DFT results

compound & symmetry & system & theory & result & lab value \\
\hline
NaLiTe & P63/mmc & - & r2SCAN & calculated density 3.51 g/cm^3; E$_{hull}$ (compound itself excluded from the hull) 44 meV per atom; cohesive energy 2.77 eV/atom & - \\
Mg3BN3 & P63/m & - & a learned potential, on a structure that the potential relaxed and DFT didn't & V$_{MLIP}$ (MLIP-relaxed geometry, not DFT-relaxed) 13.04 Å^3/atom; MLIP formation energy (MLIP-relaxed structure, no DFT relaxation) -0.873 eV/atom; MLP-predicted formation energy with respect to competing phases for a structure relaxed by the MLP only, without DFT 152 meV per atom & Mg3BN3 (P63/mmc): volume 12.46 Å³/atom (diffraction) \\
HgHfF$_{6}$ & P$\bar{6}$ & - & r2SCAN & enthalpy of formation -3.1 eV/atom & - \\
LiFe$_{2}$As$_{2}$ & P4mm & - & r2SCAN & cell volume per atom 19 Å^3/atom & - \\
strontium magnesium niobate (Sr$_{3}$MgNb$_{2}$O$_{9}$) & P$\bar{3}$m1 & - & r2SCAN & cell volume per atom 13 Å^3/atom & - \\
Lu$_{2}$SnTe$_{4}$ & C2/c & - & PET-MAD, harmonic, on a structure that the potential relaxed and DFT didn't & lowest zone-center optical phonon frequency (MLIP, imaginary shown as negative) 43 cm^-1; highest Γ-point phonon frequency without LO-TO splitting (machine-learning potential) 143 cm^-1; MLIP-predicted frequency of the softest cell-doubling mode (negative for an unstable mode) 25 cm^-1; most negative phonon frequency (MLIP, 0 if no imaginary modes) 0 cm^-1; maximum phonon frequency (machine-learning potential) 156 cm^-1; average vibrational frequency calculated with a machine-learned force field 91 cm^-1 & - \\
Ba(OH)$_{2}$·3H$_{2}$O & Pm & - & r2SCAN+rVV10 & net magnetic moment μ 0.0 μB per atom & - \\
Cs$_{2}$NiAuO$_{4}$ & P$\bar{1}$ & transition: Curie & r2SCAN+U fit to orders & paramagnetic Curie temperature θ$_{p}$ by total-energy mapping of magnetic orders 13 K & - \\